Simulation summary

AgAsO4Sr (Cmcm, no. 63) by r2SCANh -> V/N 15.1 Å^3/atom
Ti2V2SnC3 (P63/mmc) by r2SCAN -> V/N 11.8 Å^3/atom
Ba2F8LiNOTh2 (I-4m2, no. 119) by r2SCAN+rVV10 -> V/N 14.2 Å^3/atom
Ir5TaZn2 (I4/mmm, no. 139) by r2SCAN -> V/N 14.2 Å^3/atom
AuTe2Y (Cm, no. 8) by r2SCAN+rVV10 -> V/N 29.9 Å^3/atom
S2Si (P4_2/nmc, no. 137) by r2SCAN -> V/N 27.9 Å^3/atom; vs experiment: S2Si (I-42d): volume = 21.34 Å³/atom (diffraction)
AsCu2Pd6S (P2, no. 3) by HSE06 -> V/N 14.8 Å^3/atom
FNb2O7Ta (Pmmn, no. 59) by r2SCAN -> V/N 14.4 Å^3/atom
ISbSnTe2 (P321, no. 150) by r2SCAN+rVV10 -> V/N 36.1 Å^3/atom
FeHfSn (P6_3mc, no. 186) by r2SCAN -> V/N 18.7 Å^3/atom
Co2Pd2Pt (I4/mmm, no. 139) by r2SCAN -> V/N 13.6 Å^3/atom
Zr3N2F6 (P-62m) by HSE06 -> V/N 14.2 Å^3/atom
Pa3Si (Pm-3m, no. 221) by PBEsol -> V/N 21.1 Å^3/atom
CaPtGe2Te6 (R-3m) by r2SCAN -> V/N 28.0 Å^3/atom
sillimanite (Al2O5Si) by r2SCAN -> V/N 10.4 Å^3/atom; vs experiment: volume = 10.35 Å³/atom (diffraction)
K4FeSb3S8 (P-1) by r2SCAN+rVV10 -> V/N 28.5 Å^3/atom
BiCuO2PbTe (P4/nmm, no. 129) by r2SCAN+rVV10 -> V/N 19.4 Å^3/atom
Cs2Rh3RuSb4 (C222, no. 21) by r2SCAN+rVV10 -> V/N 27.6 Å^3/atom
Mn3CuAl3Si (Amm2) by r2SCAN -> V/N 13.2 Å^3/atom
CsRh28Te4 (P4/mmm, no. 123) by r2SCAN+rVV10 -> V/N 17.9 Å^3/atom
Li2Ag6Ru3IrO12 (P312) by r2SCAN -> V/N 12.3 Å^3/atom
Li4Ca2FeSiO8 (P-42m) by r2SCAN+U -> V/N 10.6 Å^3/atom
BeO6P2 (C2/m, no. 12) by r2SCAN+rVV10 -> V/N 15.3 Å^3/atom; vs experiment: BeO6P2 (P21/c): volume = 11.51 Å³/atom (diffraction)
LaNaO4V (P4/nmm, no. 129) by r2SCAN -> V/N 12.8 Å^3/atom
HfO8Si2Th (C2/c, no. 15) by r2SCAN -> V/N 12.1 Å^3/atom
Fe4GaB4 (Immm) by r2SCAN -> V/N 8.7 Å^3/atom
BiCaCu (P6_3/mmc, no. 194) by r2SCAN+rVV10 -> V/N 24.4 Å^3/atom
CdO2Sr (R-3m, no. 166) by r2SCAN -> V/N 14.8 Å^3/atom
ThB4O8 (Pnma) by HSE06 -> V/N 9.1 Å^3/atom
Cs15O4Te3 (P63/mmc) by r2SCAN+rVV10 -> V/N 46.7 Å^3/atom
Sb2SiTe4 (R-3m, no. 166) by rev-vdW-DF2 -> V/N 30.4 Å^3/atom
MgN5Ta2Y (Cmcm, no. 63) by HSE06 -> V/N 11.4 Å^3/atom